Computed values

Q: What does PBEsol give for In3AlP4 (R3m) (-2% biaxial strain in the (0001) plane)?
A: The a is 4.002 Å, the lattice parameter c is 40.53 Å, the density ρ is 4.390 g/cm³, the average nearest-neighbor distance ⟨d_NN⟩ is 2.451 Å, the shortest P–neighbor distance in the first coordination shell is 2.355 Å and the distance from P to its farthest first-shell neighbor is 2.549 Å.

Q: What does PBE give for ZrTiC₂ (P4/mmm)?
A: The volume is 11.7 Å³ per atom.

Task: estimate the PBEsol result for Mg₂STe (R3m).
Answer: elastic modulus C33 75.82 GPa, elastic modulus C44 11.43 GPa, Poisson's ratio (Voigt–Reuss–Hill average) 0.353, polycrystalline longitudinal elastic wave velocity v_l 4.489 km/s, transverse acoustic velocity v_T in polycrystalline form 2.141 km/s and Debye temperature from elastic constants 237.4 K

Q: What does GLLB-SC give for CaZn₂S₂Se (Imm2) (remark: doubtful)?
A: The harmonic mean of the directional hole effective masses is 0.896 m_e.

Task: estimate the PBEsol result for kesterite Ag₂ZnSiSe₄.
Answer: frequency of the lowest Γ-point optical mode (negative values denote imaginary frequencies) 20.68 cm-1

Q: What does PBEsol give for YRh₃C (Pm3̄m) (+3% [111] uniaxial strain, lateral dimensions fixed)?
A: The frequency of the lowest Γ-point optical mode (negative values denote imaginary frequencies) is 94.07 cm-1.

Task: estimate the PET-OMat-S (machine-learned potential) result for In₃PBi₂ (P3m1).
Answer: volume 35.4 Å³ per atom

Q: What does r2SCAN give for orthorhombic Ag2SO4 (Fddd) (-1% biaxial strain in the (100) plane)?
A: The distance from S to its farthest first-shell neighbor is 1.484 Å and the out-of-plane strain ε_⊥ for the (100) orientation is 1.585 %.

Q: What does LDA give for MoSnSe₄ (P2/m) (remark: without LO-TO splitting)?
A: The highest-frequency Γ mode without LO–TO splitting is 253 cm-1.

Q: What does PBE give for CuAl₅ (P3̄m1)?
A: The computed band gap is 0.00 eV.

Q: What does optB88-vdW give for cubic lanthanum titanium trioxide (-1.2% equibiaxial strain in (001))?
A: The volume is 12.1 Å³ per atom.
Experimentally, unstrained LaTiO3 (Pm-3m) has a volume of 12.05 Å³/atom (diffraction).

Q: What does rSCAN give for ScNbCo2Sn2 (R3m)?
A: The electronic DOS in a window of about ±0.2 eV centered on the Fermi energy is 1.035 states/eV per atom.

Task: estimate the PBEsol result for TiCrN₂ (P4/mmm) (-1.2% equibiaxial strain in (110)).
Answer: volume 8.8 Å³ per atom

Q: What does SevenNet-l3i5 (machine-learned potential) give for Ni₉Al₂Ge (P4/mmm)?
A: The E_form is -0.41 eV/atom.

Task: estimate the GFN1-xTB (tight binding) result for open-framework silicon (Si24) (Cmcm) (pressure: 2 GPa).
Answer: volume 23.1 Å³ per atom
As measured, Si (Fd-3m) at ambient pressure has a volume of 20.02 Å³/atom (298 K, diffraction).

Task: estimate the PET-OMat-S (machine-learned potential) result for PbCdSeTe (R3m).
Answer: frequency of the lowest Γ-point optical mode (negative values denote imaginary frequencies) 43.78 cm-1

Task: estimate the PBE result for ZnZrCSe (P3m1).
Answer: frequency of the lowest Γ-point optical mode (negative values denote imaginary frequencies) 74.11 cm-1

Task: estimate the LDA result for ScAlN2 (P4/mmm).
Answer: density ρ 4.265 g/cm³, average nearest-neighbor distance ⟨d_NN⟩ 2.131 Å, a 3.014 Å, lattice parameter c 4.283 Å and mean bond length between the Al site and its 6 nearest neighbours 2.135 Å

Q: What does GFN1-xTB (tight binding) give for SnGe₂Si₅ (P3m1) (-0.8% equibiaxial strain in (0001))?
A: The electronic DOS in a window of about ±0.2 eV centered on the Fermi energy is 0.117 states/eV per atom, the strain energy is 1.471 meV per atom and the half-trace of the in-plane stress tensor (compression negative) is -1.217 GPa.

Q: What does PET-MAD-S 1.6+D3(BJ) (machine-learned potential) give for 1T-hafnium diselenide (P3̄m1) (remark: without LO-TO splitting)?
A: The highest-frequency Γ mode without LO–TO splitting is 230 cm-1.

Q: What does PBE give for SnSi₂O₆ (C2/c) (-1% equibiaxial strain in (100))?
A: The computed E_g (direct) is 3.404 eV.

Q: What does PBE give for Sn₂Ge₅Si₅ (P3m1)?
A: The volume is 24.3 Å³ per atom.

Q: What does MACE-MPA-0 (machine-learned potential) give for La₂PbSnO₆ (P4/mmm)?
A: The E_form is -1.99 eV/atom.

Q: What does r2SCAN give for tantala (Ta₂O₅) (Pmm2) (-2% equibiaxial strain in (001))?
A: The distance from O to its farthest first-shell neighbor is 2.192 Å and the out-of-plane strain ε_⊥ for the (001) orientation is 1.409 %.